- gadolinium iridium silicide (GdIr2Si2) (I4/mmm, No. 139), (001) biaxial strain, ε = -1%: LDA+U magnetization M 0.00 μ_B/atom
- MnBa2O2Cl2 (I4/mmm, No. 139), cell parameters taken from Sr2MnO2Cl2: rVV10 magnetization M 0.60 μ_B/atom
- copper chromium bromide (Cu2CrBr6) (R-3, No. 148): HLE17 magnetization M 0.45 μ_B/atom
- chromium hafnium arsenide (CrHfAs2) (P-3m1, No. 164), (0001) biaxial strain, ε∥ = +2%, ε⊥ = 0: LDA magnetization M 0.00 μ_B/atom
- Fe-V compound FeV (Pm-3m, No. 221), (001) biaxial strain, ε = -2%: r2SCAN+SOC (remark: doubtful) magnetization M 0.40 μ_B/atom; vs observed: unstrained FeV (Pm-3m): saturation moment per atom = 0.41 μB (saturation magnetisation)
- MgTaCo2 (P4/mmm), +1.6% biaxial strain in the (001) plane, other dimensions held: r2SCAN+rVV10 magnetization M 0.34 μ_B/atom
- CsCl-type CoSi (Pm-3m), -0.75% biaxial strain in the (001) plane: MVS magnetization M 0.36 μ_B/atom
- Ni-Pt compound NiPt3 (Pm-3m, No. 221), cell parameters taken from TaPt3: LDA magnetization M 0.32 μ_B/atom
- Co-Au-Cu-Sn compound CoAu2CuSn2 (Immm, No. 71), +1.5% [100] uniaxial strain: r²SCAN (remark: not the ground state) magnetization M 0.31 μ_B/atom
- RuFeCaBa3O9 (P3m1, No. 156): PBEsol+SOC magnetization M 0.35 μ_B/atom
- D022 Pt3V, +0.75% [110] uniaxial strain: r2SCAN+D3(BJ) magnetization M 0.26 μ_B/atom; vs observed: unstrained Pt3V (I4/mmm): saturation moment per atom = 0.025 μB (4.2 K, high-field magnetization to 150 kOe)
- CaRuO4 (I41/a), +0.5% biaxial strain in the (001) plane: HSE06 magnetization M 0.00 μ_B/atom